First-principles data

Ga₃Al₂AsSb₄ in Cm
functional: LDA
remark: doubtful
near-Fermi-level density of states (DOS, window half-width ≈ 0.4 eV): 0.033 states/eV per atom

titanium antimonide TiSb₂ in I4/mcm
functional: r2SCAN
near-Fermi-level density of states (DOS, window half-width ≈ 0.4 eV): 0.359 states/eV per atom

MoReS₂Te₂ in Imm2, In incorporated on the Re sublattice (InRe), 1 in every 4 substituted
functional: PBE
near-Fermi-level density of states (DOS, window half-width ≈ 0.4 eV): 0.406 states/eV per atom

titanium vanadium aluminum carbide Ti₃VAl₂C₂ in P3m1
functional: r2SCAN
near-Fermi-level density of states (DOS, window half-width ≈ 0.4 eV): 0.422 states/eV per atom

ordered Ta₀.₅Nb₀.₅N in Pmm2, neutral Nb-on-Ta antisite (NbTa) (site 2 of 2), 24 atoms per supercell
functional: r2SCAN
near-Fermi-level density of states (DOS, window half-width ≈ 0.4 eV): 0.072 states/eV per atom

ZrWMo2Si4 in Pmm2, Ag substituting for W, 1 in 4
functional: PBE
near-Fermi-level density of states (DOS, window half-width ≈ 0.4 eV): 0.528 states/eV per atom

Li-Pt compound LiPt in P-6m2, neutral Li vacancy (VLi), 36 atoms per supercell
functional: PBE
remark: doubtful
near-Fermi-level density of states (DOS, window half-width ≈ 0.4 eV): 0.293 states/eV per atom

B2 MgAu in Pm-3m
functional: r2SCAN
near-Fermi-level density of states (DOS, window half-width ≈ 0.4 eV): 0.266 states/eV per atom

ordered Zr₀.₅Ti₀.₅Si₂ in Amm2, neutral Si vacancy (VSi) (site 4 of 4), 30 atoms per supercell
functional: r2SCAN
near-Fermi-level density of states (DOS, window half-width ≈ 0.4 eV): 0.281 states/eV per atom

hexagonal antiperovskite LiBa₃N
functional: AM05
near-Fermi-level density of states (DOS, window half-width ≈ 0.4 eV): 0.690 states/eV per atom

Sn in P6₃/mmc, neutral Sn self-interstitial (Snᵢ), 32 atoms per supercell
functional: revTPSS
near-Fermi-level density of states (DOS, window half-width ≈ 0.4 eV): 0.204 states/eV per atom

Pt-Au-Ag compound Pt₃Au₂Ag in Amm2
functional: PBEsol
near-Fermi-level density of states (DOS, window half-width ≈ 0.4 eV): 0.548 states/eV per atom

ordered Zr₀.₂₅Ti₀.₇₅N in Cmmm
functional: LDA
near-Fermi-level density of states (DOS, window half-width ≈ 0.4 eV): 0.415 states/eV per atom

Ru-Rh-Al compound RuRhAl₂ in P4/mmm, Pd incorporated on the Rh sublattice (PdRh), 1 in every 8 substituted
functional: PBEsol
remark: doubtful
near-Fermi-level density of states (DOS, window half-width ≈ 0.4 eV): 0.361 states/eV per atom

vanadium selenide VSe₂ in P-3m1
functional: PBE+D3(BJ)
near-Fermi-level density of states (DOS, window half-width ≈ 0.4 eV): 0.614 states/eV per atom
highest spin magnetic moment among all atomic sites: 0.584 Bohr magnetons

Fe in R-3m, under +4.5% of biaxial strain in the (111) plane
functional: LDA
near-Fermi-level density of states (DOS, window half-width ≈ 0.4 eV): 0.965 states/eV per atom
spin polarization ratio near the Fermi energy: 24.72 %
highest spin magnetic moment among all atomic sites: 2.247 Bohr magnetons
expt.: unstrained Fe (fcc, Fm-3m): ordered moment = 0.7 μB (for Fe, metastable fcc phase)

vanadium molybdenum oxide VMoO₅ in P4/n
functional: r2SCAN
near-Fermi-level density of states (DOS, window half-width ≈ 0.4 eV): 0.027 states/eV per atom
spin polarization ratio near the Fermi energy: 59.96 %
highest spin magnetic moment among all atomic sites: 0.967 Bohr magnetons
expt.: ordered moment = 0.41 μB (for V, 2 K, neutron powder diffraction)

Heusler TiFe2Sn in Fm-3m, Co substituting for Fe, 12.5% Co
functional: PBEsol
near-Fermi-level density of states (DOS, window half-width ≈ 0.4 eV): 0.460 states/eV per atom
total spin magnetic moment of the cell: 0.874 Bohr magnetons
highest spin magnetic moment among all atomic sites: 0.720 Bohr magnetons

GeSi₂C₂Sn in P3m1, neutral Ge vacancy (VGe), 24 atoms per supercell
functional: rVV10
near-Fermi-level density of states (DOS, window half-width ≈ 0.4 eV): 0.171 states/eV per atom

ordered Sn₀.₁Ge₀.₉ in Cm, P incorporated on the Ge sublattice (PGe) (site 8 of 9), 1 in every 27 substituted
functional: GFN1-xTB (tight binding)
near-Fermi-level density of states (DOS, window half-width ≈ 0.4 eV): 0.147 states/eV per atom

MoRu3 in P63/mmc, neutral Ru vacancy, 24-atom cell
functional: r2SCAN
near-Fermi-level density of states (DOS, window half-width ≈ 0.4 eV): 0.956 states/eV per atom

In₂BAs₃ in P3m1, biaxially strained by +3% in the ordered crystal's own (0001) plane
functional: revPBE
near-Fermi-level density of states (DOS, window half-width ≈ 0.4 eV): 0.071 states/eV per atom

Co₄IrPtNi₂Si₈ in Cm
functional: PBE
near-Fermi-level density of states (DOS, window half-width ≈ 0.4 eV): 0.310 states/eV per atom
enthalpy of mixing ΔH_mix from the Pm end members Co₂PtNiSi₄ and Co₂IrNiSi₄: -1.089 meV/atom

VSSe, 2D sheet
functional: rSCAN
near-Fermi-level density of states (DOS, window half-width ≈ 0.4 eV): 0.459 states/eV per atom
spin polarization ratio near the Fermi energy: 65.48 %
highest spin magnetic moment among all atomic sites: 1.162 Bohr magnetons

hafnium tantalum selenide HfTaSe₄ in P-3m1, As incorporated on the Se sublattice (AsSe) (next to 3 Hf), 1 in every 16 substituted
functional: r2SCAN+D3(BJ)
near-Fermi-level density of states (DOS, window half-width ≈ 0.4 eV): 0.346 states/eV per atom

HfTi₂Ta₂NbN₆ in Pmm2
functional: PBE
near-Fermi-level density of states (DOS, window half-width ≈ 0.4 eV): 0.418 states/eV per atom

Pt₂S₂SeTe in P3m1, P incorporated on the S sublattice (PS) (site 2 of 2), 1 in every 8 substituted
functional: PBE
near-Fermi-level density of states (DOS, window half-width ≈ 0.4 eV): 0.250 states/eV per atom

L10 FeNi in P4/mmm
functional: revPBE
near-Fermi-level density of states (DOS, window half-width ≈ 0.4 eV): 0.748 states/eV per atom
spin polarization ratio near the Fermi energy: -51.48 %
highest spin magnetic moment among all atomic sites: 2.733 Bohr magnetons
expt.: Fe0.5Ni0.5 (alloy, Fm-3m): ordered moment = 2.54 μB (single crystal, for Fe, 300 K, disordered, neutron scattering)

Hf₅C₂N₃ in C2/m, B incorporated on the C sublattice (BC), 1 in every 6 substituted
functional: PBE
near-Fermi-level density of states (DOS, window half-width ≈ 0.4 eV): 0.227 states/eV per atom

HfPt₂Se₃S₂Te in Cm
functional: r2SCAN+D3(BJ)
remark: doubtful
near-Fermi-level density of states (DOS, window half-width ≈ 0.4 eV): 0.157 states/eV per atom

B11 ZrAg, Pd incorporated on the Ag sublattice (PdAg), 1 in every 16 substituted
functional: r2SCAN
near-Fermi-level density of states (DOS, window half-width ≈ 0.4 eV): 0.520 states/eV per atom

NbSi2C3 in P3m1, neutral Si-on-Nb antisite, 24-atom cell
functional: PBE
near-Fermi-level density of states (DOS, window half-width ≈ 0.4 eV): 0.261 states/eV per atom